First-principles data

When the beryllium mercury telluride BeHg₂Te₃ (Cmc2₁, No. 36) is calculated with PBEsol, the volume is 29.5 Å³/atom.
We ran r2SCAN on the nickel palladium zinc arsenide NiPdZn₂As₂ (P-4m2, No. 115) (+0.75% uniaxial strain along [100]) and found that its volume is 16.1 Å³/atom.
When ordered In₀.₄Ga₀.₆P₀.₆As₀.₄ (R3m, No. 160) (+1% biaxial strain in the (11-20) plane) is calculated with HSE03, the volume is 23.9 Å³/atom.
When ordered Sn₀.₂₅Ge₀.₇₅Te₂ (P-4, No. 81) is calculated with PET-MAD-S 1.6 (machine-learned potential) (remark: doubtful: it relaxed to a cell whose proportions differ from the given one's by over 8%), the volume is 36.2 Å³/atom.
We ran GFN1-xTB (tight binding) on Ga2Al2BP5 (R3m) (+0.5% biaxial strain in the (10-10) plane) and found that its volume is 20.1 Å³/atom.
We ran HSE06 on the cesium lithium magnesium oxide CsLiMgO₂ (C2/m, No. 12) and found that its volume is 15.4 Å³/atom.
We ran SevenNet-l3i5 (machine-learned potential) on CsMgBr3 (P63/mmc) and found that its volume is 35.2 Å³/atom.
When MnSiAl (P4₂/mmc, No. 131) is calculated with HSE06 (remark: doubtful), the volume is 16.0 Å³/atom.
When PbSbO2Br (Cmcm) is calculated with BEEF-vdW, the volume is 21.3 Å³/atom.
We ran PET-OMAD-S (machine-learned potential) on the Ti-Ta-Mo compound TiTa₂Mo₃ (P4/mmm, No. 123) and found that its volume is 16.0 Å³/atom.
We ran MACE-MPA-0 (machine-learned potential) on LuScAl2O6 (R3) and found that its volume is 10.2 Å³/atom.
Experiment gives ZnAg2SiO4 (Pc) a volume of 12.98 Å³/atom (diffraction). When ZnAg₂SiO₄ (Pc, No. 7) is calculated with PET-MAD-S 1.6 (machine-learned potential), the volume is 13.0 Å³/atom.
We ran HISS on Sc2NbGaC (P4/mmm) and found that its volume is 16.6 Å³/atom.
We ran r2SCAN on HgCd₅Se₄Te₂ (P3m1, No. 156) (+1.5% uniaxial strain along [11-20]) and found that its volume is 31.2 Å³/atom.
We ran N12 on ordered Cd₀.₄Zn₀.₆S₀.₄Te₀.₆ (R3m, No. 160) (+1.6% biaxial strain in the (0001) plane) and found that its volume is 27.4 Å³/atom.
We ran PBEsol on the potassium rubidium copper phosphide KRb₂Cu₃P₂ (R-3m, No. 166) and found that its volume is 24.3 Å³/atom.